Relaxed structures from a DFT study of Nb on Y's site in YOF (R-3m)

They can include metastable forms and reference structures, such as a clean host or a free molecule. Learned potentials proposed many of the starting structures, and made any amorphous part.

A periodic cell (F22NbO22Y21, charge -4, atomic moments summing to 1.7 μB), relaxed in r2SCAN with forces of up to 0.34 eV/Å left:
66
Lattice="7.5924 -6.5752 0 -7.5924 -2.1917 6.2998 -1.8981 -7.6711 -6.2998" pbc="T T T"
F 0.147 -8.806 -5.697
Y 1.885 -9.832 -4.568
Y 3.849 -13.188 -4.467
Y -1.979 -9.843 -4.454
O -1.767 -7.705 -4.487
O 0.017 -10.945 -4.005
O 3.708 -10.91 -4.031
O 1.928 -7.642 -3.995
Nb -2.059 -7.196 -2.376
O -0.004 -13.132 -2.256
O -1.823 -9.997 -2.256
O 1.909 -9.84 -2.316
O 0.07 -6.646 -2.26
O 5.687 -9.766 -2.2
O -3.998 -6.445 -2.075
Y 0.011 -10.926 -1.702
Y 3.829 -10.938 -1.744
Y -3.758 -10.823 -1.741
Y -5.65 -7.74 -1.746
Y 1.883 -7.697 -1.703
Y 5.695 -7.627 -1.684
Y -0.112 -4.474 -1.74
F -5.611 -12.07 -0.696
F -1.922 -12.047 -0.658
F -7.605 -8.757 -0.668
F 1.851 -5.467 -0.67
F 1.828 -11.927 -0.576
F 0.182 -8.866 -0.554
F 3.74 -8.766 -0.649
F -1.899 -5.547 -0.564
F -0.013 -2.166 -0.645
F -4.009 -8.874 -0.503
F -1.858 -14.137 0.621
F 5.601 -7.714 0.644
F -3.758 -10.981 0.742
F -5.735 -7.583 0.708
F 1.913 -7.619 0.727
F -3.786 -4.37 0.711
F -0.028 -4.371 0.704
F 3.752 -4.381 0.664
F -0.092 -10.977 0.766
F -1.91 -7.71 0.859
Y -0.039 -8.765 1.73
Y -1.924 -12.148 1.824
Y -3.777 -8.769 1.758
Y -7.596 -8.681 1.75
Y 3.831 -8.714 1.801
Y -1.909 -5.518 1.758
Y -5.691 -5.435 1.757
Y 1.885 -5.438 1.764
O 1.863 -9.844 2.293
O -3.83 -6.564 2.334
O 0.014 -6.563 2.315
O -7.524 -6.493 2.326
O 3.703 -6.533 2.287
O -1.943 -3.371 2.299
O -1.918 -9.877 2.362
O -0.015 -8.739 4.032
O -1.892 -5.503 4.025
O -3.9 -2.254 4.033
O -3.795 -8.738 4.072
O -5.698 -5.47 4.061
Y -3.804 -6.545 4.605
Y 0.007 -6.531 4.592
Y -5.742 -3.304 4.6
F -1.879 -7.649 5.677

A periodic cell (F44NbO44Y43, charge -4, atomic moments summing to 1.7 μB), relaxed in r2SCAN:
132
Lattice="-1.8981 -1.0959 12.5995 -11.3886 2.1917 -6.2998 3.7962 -10.9587 -6.2998" pbc="T T T"
O -7.471 -8.801 -10.809
Nb -7.733 -8.326 -8.679
O -5.594 -7.744 -8.585
O -7.576 -4.308 -8.551
Y -5.79 -5.59 -8.093
Y -3.804 -8.812 -8.035
F -1.893 -9.893 -6.986
F -3.788 -6.581 -6.962
F -9.485 -3.264 -6.96
F -7.583 -6.613 -6.875
F -9.327 1.032 -5.707
F -0.046 -8.751 -5.634
F -3.759 -8.731 -5.58
F -9.49 -5.473 -5.592
F -5.68 -5.486 -5.595
F -1.905 -5.475 -5.601
F -7.561 -2.205 -5.62
F -7.589 -8.798 -5.451
Y -5.711 -9.873 -4.597
Y -1.902 -9.861 -4.556
Y -7.599 -6.611 -4.578
Y -3.792 -6.58 -4.56
Y -9.489 -3.28 -4.564
Y -5.689 -3.308 -4.579
Y -7.586 -0.003 -4.579
Y 1.946 -9.909 -4.506
Y -0.013 -6.575 -4.546
O -5.673 -7.67 -3.993
O -1.905 -7.662 -3.982
O 1.816 -7.604 -4.043
O -7.587 -4.395 -4.015
O -3.783 -4.384 -4
O -9.443 -1.116 -4.038
O -5.655 -1.118 -4.027
O -5.683 -9.868 -2.29
O -1.906 -9.865 -2.279
O -7.592 -6.588 -2.289
O -3.794 -6.576 -2.275
O -0.016 -6.555 -2.267
O -9.486 -3.294 -2.302
O -5.696 -3.308 -2.308
O -1.896 -3.286 -2.282
O -11.307 -0.178 -2.281
O -7.532 -0.032 -2.33
O -3.783 -0.003 -2.29
O 1.707 -9.749 -2.124
Y 1.957 -7.673 -1.765
Y -9.504 -7.668 -1.729
Y -5.686 -7.683 -1.735
Y -1.871 -7.688 -1.718
Y -7.607 -4.391 -1.743
Y -3.792 -4.391 -1.731
Y 0.008 -4.391 -1.711
Y -9.474 -1.073 -1.741
Y -5.681 -1.112 -1.747
Y -1.879 -1.092 -1.723
F -7.573 -8.763 -0.716
F -3.791 -8.779 -0.683
F -5.699 -5.479 -0.705
F -1.904 -5.483 -0.673
F -9.497 -5.437 -0.722
F -7.568 -2.21 -0.699
F -3.828 -2.222 -0.727
F 0.01 -2.194 -0.693
F -0.083 -8.69 -0.599
F -9.289 0.973 -0.585
F -9.468 -7.568 0.569
F -7.599 -4.382 0.649
F -1.981 -1.154 0.589
F -0.049 -10.919 0.728
F -5.652 -7.66 0.657
F -1.948 -7.662 0.721
F -3.801 -4.399 0.656
F -0.004 -4.399 0.688
F -9.489 -1.162 0.716
F -5.712 -1.117 0.657
Y -0.008 -8.763 1.731
Y -7.597 -8.713 1.725
Y -5.674 -5.459 1.737
Y -11.373 -2.223 1.738
Y -7.591 -2.22 1.722
Y -3.8 -8.772 1.76
Y -9.502 -5.588 1.785
Y -1.905 -5.492 1.762
Y -3.747 -2.157 1.765
Y -0.058 -2.173 1.818
O -7.511 -6.51 2.246
O -3.893 0.009 2.249
O -5.644 -9.881 2.28
O -1.907 -9.862 2.316
O 1.871 -9.855 2.304
O -3.804 -6.581 2.31
O 0 -6.576 2.299
O -1.93 -3.371 2.256
O -9.483 -3.314 2.295
O -5.707 -3.301 2.267
O -11.375 -0.039 2.312
O -7.599 -0.016 2.281
O -3.785 -8.764 4.034
O -0.015 -8.758 4.023
O -5.694 -5.503 4.017
O -1.9 -5.479 4.026
O -3.883 -2.273 4.003
O -11.38 -2.203 4.026
O -7.569 -2.201 3.989
Y -1.862 -3.164 4.531
Y -3.735 -0.087 4.525
Y -7.566 -0.008 4.547
Y -1.897 -9.859 4.591
Y -3.805 -6.561 4.577
Y -0.008 -6.548 4.58
Y -9.468 -3.281 4.56
Y -5.706 -3.336 4.557
Y -11.379 -0.009 4.585
F 0.002 -10.96 5.6
F -1.904 -7.66 5.63
F -7.582 -4.395 5.635
F -3.794 -4.395 5.647
F -9.406 -1.126 5.574
F -5.702 -1.126 5.632
F 0.015 -4.425 5.655
F -2.1 -1.224 5.778
F -0.006 -6.576 6.986
F -1.873 -3.353 7.037
F -5.679 -3.306 6.997
F -7.561 -0.002 6.978
Y -3.772 -4.382 8.035
Y -5.675 -1.092 8.031
Y -1.865 -1.097 8.019
O -1.897 -5.484 8.619
O -3.788 -2.197 8.59
O -1.884 -1.096 10.313

A periodic cell (F22NbO22Y21, charge -3, atomic moments summing to 0.9 μB), relaxed in r2SCAN with forces of up to 0.22 eV/Å left:
66
Lattice="7.5924 -6.5752 0 -7.5924 -2.1917 6.2998 -1.8981 -7.6711 -6.2998" pbc="T T T"
F 0.044 -8.801 -5.657
Y 3.781 -13.122 -4.527
Y -1.913 -9.862 -4.541
Y 1.828 -9.831 -4.49
O -2.041 -7.736 -4.355
Y -0.062 -6.609 -4.448
O -0.056 -11.013 -4.02
O 3.724 -10.953 -3.958
O 1.993 -7.686 -4.004
O -2.08 -9.764 -2.303
O -3.817 -6.773 -2.292
O 0.001 -13.109 -2.242
O 1.922 -9.963 -2.221
O 5.65 -9.827 -2.197
Nb -1.582 -7.467 -2.241
O 0.227 -6.44 -2.102
Y -0.113 -10.765 -1.771
Y 3.869 -11.139 -1.739
Y -3.836 -10.914 -1.708
Y 1.893 -7.756 -1.749
Y -5.703 -7.691 -1.689
Y 5.66 -7.659 -1.701
Y -0.037 -4.35 -1.734
F -5.703 -12.045 -0.691
F -1.912 -11.962 -0.731
F -7.632 -8.773 -0.657
F 3.731 -8.784 -0.674
F -0.012 -2.146 -0.672
F 1.999 -12.127 -0.637
F -0.072 -8.672 -0.619
F -1.874 -5.635 -0.65
F 1.978 -5.391 -0.576
F -4.05 -8.913 -0.528
F -1.931 -14.141 0.632
F 0.023 -10.918 0.618
F 5.575 -7.753 0.644
F -3.781 -11.069 0.725
F 1.868 -7.679 0.692
F -3.749 -4.389 0.676
F -0.069 -4.375 0.671
F 3.821 -4.335 0.722
F -5.759 -7.652 0.775
F -1.925 -7.689 0.908
Y -3.795 -8.762 1.743
Y -0.047 -8.764 1.733
Y 3.771 -8.773 1.727
Y -5.716 -5.478 1.731
Y -1.939 -12.126 1.813
Y -1.909 -5.501 1.753
Y 1.899 -5.486 1.763
O -1.901 -9.921 2.326
O 1.865 -9.863 2.281
O 0.021 -6.551 2.317
O 3.748 -6.59 2.292
O -7.576 -6.455 2.3
O -3.832 -6.544 2.332
O -1.954 -3.314 2.313
O -3.786 -8.746 4.04
O -0.027 -8.741 4.012
O -1.897 -5.5 4.034
O -5.699 -5.447 4.039
O -3.865 -2.2 3.985
Y -3.82 -6.563 4.596
Y 0.02 -6.535 4.588
Y -5.724 -3.273 4.576
F -1.909 -7.674 5.654

A periodic cell (F44NbO44Y43, charge -3, atomic moments summing to 0.9 μB), relaxed in r2SCAN:
132
Lattice="-1.8981 -1.0959 12.5995 -11.3886 2.1917 -6.2998 3.7962 -10.9587 -6.2998" pbc="T T T"
O -7.727 -8.846 -10.653
Nb -7.261 -8.57 -8.563
O -7.592 -4.326 -8.553
O -5.493 -7.559 -8.383
Y -3.785 -8.808 -8.055
Y -5.709 -5.454 -8.054
F -1.872 -9.876 -6.977
F -9.481 -3.287 -6.963
F -7.549 -6.643 -6.932
F -3.687 -6.493 -6.894
F -9.432 1.058 -5.677
F -3.771 -8.762 -5.602
F -0.011 -8.754 -5.618
F -9.474 -5.505 -5.622
F -5.693 -5.46 -5.599
F -1.834 -5.44 -5.568
F -7.579 -2.189 -5.613
F -7.607 -8.783 -5.437
Y -1.892 -9.872 -4.56
Y -5.715 -9.85 -4.579
Y 1.909 -9.837 -4.552
Y -7.589 -6.606 -4.577
Y -3.783 -6.577 -4.567
Y -9.484 -3.298 -4.564
Y -5.699 -3.283 -4.568
Y 0.01 -6.571 -4.535
Y -7.645 0.049 -4.53
O -5.663 -7.654 -3.993
O -1.889 -7.673 -3.999
O 1.865 -7.643 -4.019
O -7.597 -4.388 -4.012
O -3.789 -4.385 -4.006
O -9.49 -1.149 -4.031
O -5.694 -1.095 -4.015
O 1.894 -10.021 -2.302
O -5.688 -9.855 -2.286
O -1.893 -9.87 -2.284
O -7.589 -6.577 -2.288
O -3.776 -6.58 -2.273
O 0.024 -6.609 -2.265
O -9.498 -3.258 -2.292
O -5.705 -3.305 -2.311
O -1.887 -3.303 -2.279
O -7.545 -0.038 -2.268
O -3.787 -0.002 -2.289
O -11.524 0.074 -2.304
Y 2.022 -7.826 -1.771
Y -9.562 -0.922 -1.784
Y -9.483 -7.67 -1.721
Y -5.691 -7.668 -1.715
Y -1.864 -7.685 -1.729
Y -7.621 -4.36 -1.738
Y -3.794 -4.394 -1.743
Y 0.03 -4.425 -1.712
Y -5.692 -1.115 -1.745
Y -1.888 -1.102 -1.728
F -7.586 -8.766 -0.69
F -3.778 -8.772 -0.687
F 0.041 -8.804 -0.697
F -5.691 -5.467 -0.704
F -1.891 -5.489 -0.681
F -9.49 -5.447 -0.702
F -7.586 -2.194 -0.687
F -3.845 -2.232 -0.734
F 0.006 -2.205 -0.699
F -9.498 1.137 -0.618
F -9.494 -7.604 0.623
F -2.011 -1.169 0.597
F -0.057 -10.921 0.737
F -1.865 -7.68 0.671
F -5.648 -7.648 0.669
F -7.593 -4.375 0.658
F -3.788 -4.394 0.66
F -0.008 -4.405 0.679
F -9.488 -1.087 0.685
F -5.703 -1.101 0.67
Y -3.784 -8.755 1.743
Y 0.004 -8.769 1.745
Y -5.678 -5.484 1.728
Y -11.37 -2.204 1.747
Y -7.604 -2.201 1.712
Y -3.798 -2.196 1.709
Y 0.027 -2.198 1.745
Y -7.654 -8.809 1.837
Y -9.464 -5.554 1.777
Y -1.888 -5.468 1.752
O -5.588 -9.851 2.267
O -1.896 -9.856 2.315
O 1.874 -9.855 2.312
O -3.765 -6.565 2.299
O 0.004 -6.578 2.296
O -7.527 -6.501 2.27
O -9.48 -3.297 2.293
O -5.711 -3.291 2.262
O -1.922 -3.307 2.275
O -11.382 -0.031 2.314
O -7.592 -0.002 2.287
O -3.823 -0.018 2.271
O 0.002 -8.752 4.025
O -3.765 -8.749 4.029
O -5.657 -5.458 4.006
O -1.882 -5.472 4.027
O -11.375 -2.196 4.031
O -7.581 -2.188 3.995
O -3.827 -2.218 3.958
Y -5.693 -3.291 4.547
Y -1.893 -9.853 4.577
Y -3.787 -6.57 4.581
Y 0.018 -6.544 4.577
Y -9.486 -3.276 4.575
Y -1.908 -3.24 4.568
Y -11.383 0.006 4.579
Y -7.583 -0.004 4.561
Y -3.758 -0.043 4.563
F -0.002 -10.961 5.603
F -1.883 -7.66 5.636
F -7.57 -4.356 5.625
F -3.803 -4.366 5.639
F 0.009 -4.333 5.604
F -9.448 -1.097 5.605
F -5.683 -1.126 5.616
F -2.136 -1.24 5.754
F 0.005 -6.551 6.982
F -1.878 -3.369 7.044
F -5.686 -3.291 7.003
F -7.549 -0.005 6.966
Y -5.698 -1.093 8.042
Y -1.879 -1.092 8.021
Y -3.776 -4.385 8.054
O -1.871 -5.492 8.639
O -3.796 -2.199 8.593
O -1.892 -1.098 10.317

A periodic cell (F22NbO22Y21, charge -3, atomic moments summing to 1 μB), relaxed in r2SCAN with forces of up to 0.16 eV/Å left:
66
Lattice="7.5924 -6.5752 0 -7.5924 -2.1917 6.2998 -1.8981 -7.6711 -6.2998" pbc="T T T"
F 0 -8.817 -5.656
Y 1.884 -9.904 -4.592
Y 3.831 -13.202 -4.521
Y -1.946 -9.777 -4.513
O -1.804 -7.583 -4.163
O 1.89 -7.781 -4.094
O 3.783 -10.977 -4.022
O -0.013 -10.928 -3.962
O -0.005 -13.145 -2.271
O -5.756 -9.862 -2.286
O 1.925 -9.84 -2.326
O 5.672 -9.804 -2.348
O -0.303 -6.739 -2.264
O -1.813 -9.831 -2.2
O -3.751 -6.463 -2.189
Nb -2.114 -7.765 -1.973
Y -3.812 -10.902 -1.768
Y -5.64 -7.671 -1.776
Y 1.82 -7.546 -1.826
Y 0.041 -4.471 -1.813
Y 0.06 -10.924 -1.701
Y 3.813 -10.87 -1.713
Y 5.713 -7.663 -1.749
F -5.669 -12.038 -0.71
F -1.915 -12.005 -0.728
F 1.889 -12.019 -0.682
F -3.818 -8.754 -0.699
F 3.79 -8.75 -0.658
F -7.582 -8.737 -0.653
F -0.057 -2.163 -0.674
F 0.202 -8.836 -0.613
F 1.815 -5.502 -0.615
F -1.879 -5.224 -0.626
F -1.882 -7.635 0.518
F -1.929 -14.171 0.623
F -5.671 -7.626 0.6
F 3.727 -4.383 0.646
F -0.033 -10.975 0.696
F -3.802 -10.938 0.65
F 5.659 -7.655 0.67
F 1.938 -7.616 0.737
F -3.855 -4.342 0.714
F 0.055 -4.318 0.726
Y -1.96 -11.999 1.707
Y -0.016 -8.74 1.682
Y -1.872 -5.458 1.677
Y -7.479 -8.677 1.768
Y -3.895 -8.693 1.792
Y 3.787 -8.736 1.753
Y -5.715 -5.557 1.816
Y 1.874 -5.438 1.765
O -7.726 -6.498 2.234
O -3.701 -6.509 2.239
O -1.915 -9.787 2.262
O 1.858 -9.839 2.295
O -0.011 -6.56 2.28
O 3.76 -6.51 2.292
O -1.909 -3.304 2.277
O -0.019 -8.712 4.012
O -1.907 -5.46 4.001
O -3.734 -8.814 4.057
O -5.728 -5.364 4.073
Y -3.903 -6.615 4.501
Y -0.039 -6.535 4.578
Y -5.743 -3.242 4.583
F -1.921 -7.653 5.637

A periodic cell (F44NbO44Y43, charge -1, atomic moments summing to 1 μB), relaxed in r2SCAN:
132
Lattice="-1.8981 -1.0959 12.5995 -11.3886 2.1917 -6.2998 3.7962 -10.9587 -6.2998" pbc="T T T"
O -7.529 -8.735 -10.398
O -5.79 -7.739 -8.578
O -7.586 -4.373 -8.598
Nb -7.732 -8.847 -8.189
Y -3.843 -8.783 -8.028
Y -5.729 -5.527 -8.028
F -1.901 -9.873 -6.984
F -3.822 -6.596 -6.996
F -7.597 -6.519 -6.971
F -9.485 -3.274 -6.977
F -7.601 -8.777 -5.673
F -3.782 -8.754 -5.601
F 0.001 -8.771 -5.611
F -9.508 -5.469 -5.599
F -5.678 -5.483 -5.603
F -1.906 -5.492 -5.616
F -7.588 -2.193 -5.613
F -9.467 1.084 -5.628
Y -5.701 -9.865 -4.596
Y -1.901 -9.863 -4.563
Y -7.595 -6.59 -4.596
Y -3.793 -6.58 -4.562
Y 0.009 -6.588 -4.557
Y -9.495 -3.279 -4.558
Y -5.692 -3.296 -4.566
Y -7.594 -0.007 -4.566
Y 1.914 -9.919 -4.516
O -5.698 -7.678 -4.019
O -1.893 -7.67 -4.001
O 1.901 -7.673 -4.002
O -7.59 -4.389 -4.018
O -3.789 -4.388 -4.005
O -9.484 -1.096 -4.003
O -5.683 -1.105 -4.014
O -5.69 -9.865 -2.298
O -1.891 -9.867 -2.29
O -7.592 -6.585 -2.3
O -3.797 -6.583 -2.291
O -0.005 -6.569 -2.284
O -9.486 -3.302 -2.29
O -5.69 -3.299 -2.295
O -1.894 -3.291 -2.291
O -7.567 -0.012 -2.302
O -3.791 -0.003 -2.292
O 1.931 -9.795 -2.233
O -11.303 -0.002 -2.232
Y -9.493 -7.671 -1.732
Y -5.695 -7.68 -1.744
Y -1.891 -7.684 -1.731
Y 1.912 -7.653 -1.719
Y -7.592 -4.397 -1.745
Y -3.792 -4.39 -1.731
Y 0.002 -4.382 -1.728
Y -9.461 -1.1 -1.722
Y -5.683 -1.104 -1.736
Y -1.89 -1.096 -1.739
F -7.587 -8.768 -0.69
F -3.795 -8.773 -0.684
F -0.003 -8.767 -0.68
F -9.49 -5.476 -0.691
F -5.694 -5.487 -0.689
F -1.899 -5.485 -0.683
F -7.574 -2.208 -0.682
F -3.792 -2.201 -0.686
F 0.004 -2.19 -0.684
F -9.418 1.046 -0.659
F 0.004 -10.962 0.687
F -9.487 -7.654 0.672
F -5.684 -7.67 0.679
F -1.902 -7.68 0.691
F -7.591 -4.397 0.683
F -3.797 -4.39 0.688
F -0.002 -4.385 0.688
F -9.485 -1.127 0.7
F -5.686 -1.106 0.687
F -1.906 -1.107 0.663
Y -7.583 -8.768 1.74
Y -0.001 -8.771 1.736
Y -9.494 -5.491 1.734
Y -5.695 -5.484 1.745
Y -1.899 -5.489 1.742
Y -11.387 -2.196 1.73
Y -7.583 -2.201 1.735
Y -3.8 -8.774 1.75
Y -3.766 -2.183 1.764
Y -0.033 -2.156 1.784
O -5.694 -9.87 2.302
O -1.9 -9.869 2.297
O 1.899 -9.866 2.287
O -7.594 -6.583 2.302
O -3.8 -6.584 2.299
O -0.002 -6.579 2.296
O -9.489 -3.292 2.289
O -5.693 -3.3 2.294
O -1.895 -3.332 2.289
O -11.385 -0.002 2.286
O -7.595 -0.007 2.284
O -3.83 0.013 2.285
O -3.803 -8.772 4.02
O -0.003 -8.771 4.012
O -5.703 -5.502 4.017
O -1.899 -5.48 4.014
O -11.388 -2.192 4.006
O -7.592 -2.197 4.008
O -3.84 -2.227 4.03
Y -1.888 -3.232 4.545
Y -3.74 -0.031 4.543
Y -1.903 -9.866 4.577
Y -3.797 -6.576 4.569
Y -0.006 -6.57 4.566
Y -9.487 -3.289 4.56
Y -5.706 -3.31 4.571
Y -11.38 -0.002 4.566
Y -7.581 -0.001 4.557
F 0.002 -10.966 5.616
F -1.899 -7.675 5.619
F -7.603 -4.399 5.621
F -3.796 -4.391 5.622
F 0.004 -4.39 5.614
F -9.477 -1.103 5.607
F -5.694 -1.102 5.619
F -1.888 -1.094 5.633
F -0.001 -6.58 6.986
F -5.694 -3.299 6.988
F -1.895 -3.287 6.986
F -7.591 -0.001 6.987
Y -3.79 -4.388 8.031
Y -5.689 -1.1 8.029
Y -1.884 -1.093 8.025
O -1.897 -5.483 8.589
O -3.791 -2.196 8.585
O -1.89 -1.096 10.307

A periodic cell (F22NbO22Y21, charge -1, atomic moments summing to 1 μB), relaxed in r2SCAN with forces of up to 0.18 eV/Å left:
66
Lattice="7.5924 -6.5752 0 -7.5924 -2.1917 6.2998 -1.8981 -7.6711 -6.2998" pbc="T T T"
F 0.04 -8.801 -5.646
Y 1.914 -9.871 -4.585
Y 3.828 -13.203 -4.53
Y -1.915 -9.829 -4.532
O -1.821 -7.634 -4.138
O 3.812 -10.973 -4.038
O 0.021 -10.948 -4.005
O 1.91 -7.654 -4.015
O 0.018 -13.166 -2.298
O -5.73 -9.893 -2.295
O 1.938 -9.851 -2.331
O 5.712 -9.829 -2.339
O -0.118 -6.662 -2.281
O -1.786 -9.851 -2.248
O -3.727 -6.495 -2.238
Nb -2.025 -7.754 -1.913
Y -3.771 -10.906 -1.783
Y -5.617 -7.695 -1.771
Y 5.701 -7.655 -1.757
Y 0.057 -10.967 -1.74
Y 3.828 -10.919 -1.741
Y 1.869 -7.677 -1.747
Y -0.021 -4.417 -1.738
F -5.653 -12.051 -0.707
F -1.895 -12.028 -0.718
F 1.923 -12.042 -0.701
F -7.569 -8.771 -0.686
F -3.787 -8.78 -0.683
F 3.798 -8.756 -0.693
F 1.863 -5.502 -0.747
F -0.012 -2.202 -0.69
F 0.155 -8.857 -0.633
F -1.886 -5.318 -0.648
F -1.864 -14.202 0.649
F -1.887 -7.671 0.567
F 5.685 -7.684 0.645
F 3.769 -4.389 0.649
F -3.782 -10.954 0.678
F 0.004 -11.028 0.699
F -5.666 -7.656 0.659
F 1.949 -7.632 0.694
F -3.819 -4.366 0.699
F 0.058 -4.372 0.689
Y -1.89 -12.061 1.711
Y -7.564 -8.762 1.715
Y -3.779 -8.762 1.718
Y 0.012 -8.756 1.693
Y -5.682 -5.473 1.736
Y -1.881 -5.497 1.695
Y 1.903 -5.462 1.738
Y 3.833 -8.745 1.755
O 1.89 -9.855 2.273
O -1.885 -9.836 2.257
O -7.572 -6.598 2.311
O -3.775 -6.579 2.273
O 0.002 -6.584 2.267
O 3.787 -6.534 2.281
O -1.877 -3.335 2.263
O -3.783 -8.761 4.001
O -0.001 -8.758 4.007
O -5.682 -5.485 4.004
O -1.88 -5.485 3.995
Y -3.773 -6.564 4.554
Y 0.015 -6.563 4.555
Y -5.706 -3.295 4.558
F -1.888 -7.663 5.631

A periodic cell (F22NbO22Y21, charge +2), relaxed in HSE06:
66
Lattice="7.5924 -6.5752 0 -7.5924 -2.1917 6.2998 -1.8981 -7.6711 -6.2998" pbc="T T T"
F -0.038 -8.779 -5.584
Y 3.766 -13.14 -4.641
Y -1.892 -9.874 -4.612
Y 1.878 -9.874 -4.524
O -1.914 -7.646 -3.956
O 1.826 -7.634 -3.952
O 1.972 -14.186 -3.925
O 3.789 -11.061 -3.948
O -0.055 -10.927 -3.9
O 5.695 -9.788 -2.354
O -0.012 -13.183 -2.276
O 1.957 -9.869 -2.306
O -1.888 -9.526 -2.188
O -0.278 -6.761 -2.177
O -3.516 -6.741 -2.16
Nb -1.9 -7.67 -1.937
Y 5.699 -7.627 -1.787
Y -3.878 -10.978 -1.692
Y 0.088 -10.98 -1.682
Y 3.857 -10.907 -1.71
Y -5.722 -7.733 -1.699
Y 1.938 -7.716 -1.695
Y -0.022 -4.327 -1.709
F 2.003 -12.093 -0.799
F -1.92 -11.918 -0.796
F 1.788 -5.53 -0.809
F -5.71 -12.031 -0.678
F -7.578 -8.792 -0.665
F 3.809 -8.777 -0.687
F -1.874 -5.258 -0.652
F -0.012 -2.203 -0.69
F -3.968 -8.896 -0.629
F 0.202 -8.899 -0.608
F -1.89 -7.656 0.183
F -1.891 -14.207 0.643
F 0.028 -11.128 0.703
F 5.716 -7.661 0.688
F -5.748 -7.633 0.702
F 1.993 -7.594 0.741
F -3.807 -4.352 0.748
F 3.706 -4.384 0.682
F 0.069 -4.339 0.727
F -3.825 -11.049 0.786
Y -1.896 -12.059 1.737
Y -7.585 -8.757 1.672
Y -3.83 -8.788 1.725
Y 0.026 -8.764 1.71
Y -1.902 -5.44 1.73
Y 3.804 -8.752 1.756
Y -5.683 -5.496 1.76
Y 1.888 -5.472 1.784
O -1.886 -9.798 2.214
O 1.878 -9.859 2.275
O -3.751 -6.616 2.251
O -0.05 -6.583 2.252
O -7.6 -6.672 2.384
O -1.828 -3.25 2.363
O -3.799 -8.788 3.998
O -0.004 -8.743 4.001
O -5.689 -5.474 3.986
O -1.936 -5.475 4.004
O -3.84 -2.209 3.973
Y -3.815 -6.592 4.532
Y -0.036 -6.562 4.529
Y -5.718 -3.29 4.533
F -1.928 -7.65 5.636

A periodic cell (F22NbO22Y21, charge +1, net moment 1 μB), relaxed in HSE06 with forces of up to 0.14 eV/Å left:
66
Lattice="7.5924 -6.5752 0 -7.5924 -2.1917 6.2998 -1.8981 -7.6711 -6.2998" pbc="T T T"
F -0.022 -8.787 -5.596
Y 3.782 -13.159 -4.606
Y -1.897 -9.862 -4.571
Y 1.889 -9.873 -4.543
O 1.946 -14.204 -3.951
O 3.789 -11.051 -3.953
O -1.91 -7.64 -3.992
O 1.859 -7.644 -3.979
O -0.032 -10.947 -3.945
O -0.009 -13.169 -2.285
O -5.726 -9.874 -2.326
O 1.93 -9.865 -2.313
O 5.688 -9.817 -2.338
O -1.891 -9.619 -2.274
O -0.178 -6.751 -2.206
O -3.612 -6.737 -2.178
Nb -1.903 -7.625 -1.895
Y 5.697 -7.646 -1.773
Y -3.827 -10.949 -1.728
Y 0.026 -10.944 -1.714
Y 3.825 -10.934 -1.719
Y -5.711 -7.715 -1.707
Y 1.916 -7.706 -1.716
Y -0.016 -4.355 -1.714
F 1.959 -12.068 -0.772
F -1.919 -11.959 -0.772
F 1.824 -5.51 -0.775
F -5.688 -12.032 -0.692
F -7.582 -8.79 -0.668
F 3.797 -8.793 -0.691
F -1.886 -5.341 -0.712
F -0.009 -2.211 -0.699
F -3.936 -8.887 -0.624
F 0.141 -8.875 -0.613
F -1.906 -7.626 0.396
F -1.888 -14.2 0.653
F 0.008 -11.095 0.707
F 5.7 -7.672 0.683
F -5.737 -7.633 0.697
F 1.969 -7.616 0.719
F -3.803 -4.379 0.723
F 0.034 -4.368 0.711
F 3.733 -4.382 0.679
F -3.806 -11.045 0.771
Y -1.899 -12.062 1.743
Y -7.589 -8.773 1.706
Y -3.808 -8.777 1.717
Y 0.007 -8.763 1.708
Y 3.797 -8.761 1.747
Y -1.899 -5.475 1.72
Y -5.694 -5.495 1.753
Y 1.892 -5.475 1.769
O -1.888 -9.82 2.243
O 1.88 -9.863 2.274
O -3.773 -6.604 2.272
O -0.027 -6.588 2.267
O -1.863 -3.272 2.328
O -7.599 -6.655 2.371
O -3.795 -8.782 4.005
O -0.004 -8.755 4.005
O -5.693 -5.476 3.989
O -1.916 -5.481 3.993
Y -3.804 -6.581 4.539
Y -0.02 -6.566 4.536
Y -5.71 -3.292 4.538
F -1.912 -7.656 5.638

A periodic cell (F22NbO22Y21, net moment 2 μB), relaxed in HSE06 with forces of up to 0.13 eV/Å left:
66
Lattice="7.5924 -6.5752 0 -7.5924 -2.1917 6.2998 -1.8981 -7.6711 -6.2998" pbc="T T T"
F -0.008 -8.769 -5.605
Y 1.895 -9.863 -4.551
Y 3.807 -13.159 -4.548
Y -1.9 -9.846 -4.548
O 3.793 -10.976 -3.992
O -0.013 -10.949 -3.985
O -1.901 -7.667 -3.983
O 1.885 -7.664 -3.993
O 0.001 -13.146 -2.293
O -5.702 -9.865 -2.301
O 1.907 -9.868 -2.296
O 5.692 -9.856 -2.305
O -1.897 -9.777 -2.281
O -3.723 -6.618 -2.278
O -0.075 -6.621 -2.281
Nb -1.899 -7.672 -1.775
Y 3.816 -10.974 -1.735
Y -3.796 -10.939 -1.74
Y -0.001 -10.936 -1.734
Y -5.678 -7.677 -1.732
Y 1.881 -7.679 -1.739
Y 5.689 -7.663 -1.749
Y -0.018 -4.4 -1.733
F 1.921 -12.062 -0.707
F -5.695 -12.049 -0.689
F -1.905 -12.027 -0.708
F -7.593 -8.77 -0.687
F -3.803 -8.774 -0.703
F 0.01 -8.772 -0.696
F 3.796 -8.769 -0.69
F -1.897 -5.469 -0.702
F 1.875 -5.493 -0.714
F -0.006 -2.191 -0.692
F -1.9 -7.669 0.626
F -1.899 -14.238 0.685
F -3.806 -10.967 0.704
F 0.006 -10.98 0.689
F -5.699 -7.671 0.692
F 1.91 -7.662 0.698
F 5.695 -7.667 0.694
F -3.791 -4.378 0.698
F 0.005 -4.378 0.694
F 3.774 -4.384 0.69
Y -1.9 -12.057 1.744
Y -3.793 -8.762 1.727
Y -0.009 -8.76 1.722
Y 3.795 -8.765 1.745
Y -5.695 -5.484 1.749
Y -1.896 -5.483 1.729
Y -7.607 -8.777 1.751
Y 1.898 -5.475 1.753
O -1.898 -9.858 2.286
O 1.892 -9.863 2.291
O -7.595 -6.592 2.311
O -3.791 -6.577 2.292
O -0.004 -6.575 2.291
O 3.808 -6.564 2.314
O -1.887 -3.279 2.308
O -3.8 -8.768 3.997
O -0.006 -8.762 3.996
O -5.699 -5.484 4.001
O -1.899 -5.475 3.999
Y -3.795 -6.574 4.554
Y -0.001 -6.571 4.553
Y -5.705 -3.289 4.551
F -1.902 -7.668 5.616
